Computed values

Calculations on tetragonal Zn<sub>3</sub>Ta<sub>2</sub>Hf (#123) with r2SCAN yield a computed band gap of 0.00 eV. With r2SCAN, we obtain for Ti2Ag5 (I4/mmm) (-0.75% uniaxial strain along [100]) a computed band gap of 0.00 eV. With MGGAC, we obtain for monoclinic CdAu<sub>2</sub>SiS<sub>3</sub>Te (#8) a computed band gap of 0.98 eV. Calculations on monoclinic CdLi<sub>4</sub>N<sub>2</sub> (#12) ((0001)-plane biaxial strain: -1.2%) with PBEsol yield a computed band gap of 0.52 eV. With HSE06, we obtain for rhombohedral Sn<sub>4</sub>NiPd<sub>2</sub> (#166) (+1.5% [1-100] uniaxial strain) a computed band gap of 0.00 eV. With PBEsol, we obtain for monoclinic Cu<sub>6</sub>Si<sub>2</sub>O<sub>7</sub> (#13) a computed band gap of 0.20 eV. With r2SCAN, we obtain for orthorhombic TaTiZr<sub>4</sub>N<sub>6</sub> (#38) ((100)-plane biaxial strain: -2%) a computed band gap of 0.00 eV. Calculations on monoclinic ordered In<sub>0.6</sub>Al<sub>0.4</sub>P<sub>0.2</sub>Sb<sub>0.8</sub> (#5) ((001)-plane biaxial strain: +3%) with HSE06 yield a computed band gap of 0.72 eV. Calculations on FeAl4 (I4/m) with LDA yield a computed band gap of 0.00 eV. With WC, we obtain for tetragonal GaIn<sub>5</sub>P<sub>2</sub>As<sub>4</sub> (#99) (under 3 GPa) a computed band gap of 0.00 eV. Calculations on LaEuAg2Cu2Ge4 (C222) (on the lattice of SrEuAg2Cu2Ge4) with HSE06 yield a computed band gap of 0.00 eV. With r2SCAN, we obtain for Heusler Co<sub>2</sub>MnGe ((111)-plane biaxial strain: -1%) a computed band gap of 0.00 eV. Experimentally, unstrained Co2MnGe (L21 Heusler, Fm-3m) has a band gap of 0 eV (metallic, no gap). With GAM, we obtain for hexagonal CoFe<sub>3</sub>Nb<sub>2</sub> (#194) (under 12 GPa) a computed band gap of 0.00 eV. Calculations on orthorhombic AgZrBa<sub>4</sub>O<sub>8</sub> (#65) with SOGGA yield a computed band gap of 0.00 eV. With HSE06, we obtain for rhombohedral MoHgF<sub>6</sub> (#166) a computed band gap of 0.74 eV. Calculations on tetragonal MgTe (#136) with HSE06 yield a computed band gap of 3.28 eV. As measured, MgTe (F-43m) has a band gap of 3.5 eV (quoted in the Experimental column of Table 1).